Sb$_{2}$Se$_{3}$ (antimony(III) selenide) (Pnma, no. 62), (100) plane strained biaxially by +2% by PET-OMAD-S+D3(BJ) (machine-learned potential) => average volume per atom 25.2 Å3/atom; vs measured: unstrained Sb2Se3 (Pnma): volume = 27.09 Å³/atom (diffraction)
21R-carborundum by GFN1-xTB (tight binding) => hole eff. mass (directional harmonic avg.) 0.922 m_0; vs measured: SiC (4H, P63mc): hole mass = 1 m_e (density-of-states)
S$_{2}$Se$_{5}$Zn$_{7}$ (R3m, no. 160), +2.25% axial strain along [0001] at fixed cross-section by Stillinger-Weber (force field) => strain energy 4.161 meV atom⁻¹, uniaxial stress (+ tensile, − compressive) 2.673 GPa
Al$_{3}$InN$_{7}$Sc$_{3}$ (I4mm, no. 107), +2.25% shear deformation between [110] and [001] by GGA-PBEsol => mean nearest-neighbor separation 2.046 angstrom, min. In–1NN distance 2.194 angstrom, largest In–ligand distance in the first coordination shell 2.394 angstrom
AlGa$_{2}$In$_{3}$P$_{6}$ (P31m, no. 157) by PET-OMat-S (machine-learned potential) => bulk modulus B 67 GPa
CuIr (R$\bar{3}$m, no. 166) by GGA-PBEsol => D(E) averaged from about 0.2 eV below to about 0.2 eV above E$_{F}$ 1.111 states/eV per atom, average v$_{F}$ 3.857 10⁵ m/s, total energy with respect to the C2/m structure -373.7 meV atom⁻¹
tetragonal barium titanium oxide by GGA-PBEsol => theoretical E$_{gap}$ 1.76 eV; vs measured: band gap = 3.2 eV (tetragonal, approximate)
Ag$_{2}$Al$_{3}$La (P6/mmm, no. 191) by MACE-MPA-0 (machine-learned potential) => formation energy from the elements -0.38 eV atom⁻¹